Simulation summary

formula, symmetry, functional, mean atomic volume [A^3/atom], measured
Li2HgS2, C2/m, r2SCAN+rVV10, 20, -
Ba2Ac2GeSe2S, Pmma, r2SCAN+rVV10, 34, -
CsMg4P3, P4/mmm, r²SCAN, 25, -
tellurium(IV) oxide (TeO2), Ia-3, r2SCAN+rVV10, 15, TeO2 (P41212): volume 14.66 Å³/atom (diffraction)
NbPd2, I4/mmm, r²SCAN, 16, -
Ca9Sc2O12, C2/m, HSE06, 14, -
Be15PtSe16, C2/m, r2SCANh, 17, -
molybdenum sulfoselenide (MoSeS), P-3m1, r2SCAN+rVV10, 19, -
GeNb4S8, P6_3/mmc, r2SCAN+rVV10, 20, -
Cs2Pt3Ge4, I4/mmm, r2SCAN+rVV10, 24, -
zinc-blende GaN, F-43m, HSE06+D3, 11, GaN (P63mc): volume 11.52 Å³/atom (diffraction)
NaScSe2, R-3m, r2SCANh, 23, -
magnesium indium selenide (MgIn2Se4), Imma, r2SCAN+rVV10, 25, -
SnGe2S3, Pmn21, r2SCAN+rVV10, 22, -
TiNb3Re2B4, Pmm2, r²SCAN, 12, -
ordered ZrGeSb0.75As0.25, P4mm, r²SCAN, 21, -
ScHfN, Cmmm, r²SCAN, 15, -
NaCa2YO4, I-42m, r²SCAN, 14, -
CsCu2NbSe4, Ama2, HSE06, 29, -
Sc12AlSe16, I-43m, r²SCAN, 22, -
LiMg4Zn2AlTe8, I-4m2, r²SCAN, 32, -
Ca4ScIr2ICl, I4/mcm, r²SCAN, 26, -
BaAg2GeS4, I222, r2SCAN+rVV10, 23, BaAg2GeS4 (I-42m): volume 23.36 Å³/atom (diffraction)
Ca5Tc6O24, C2, r²SCAN, 13, -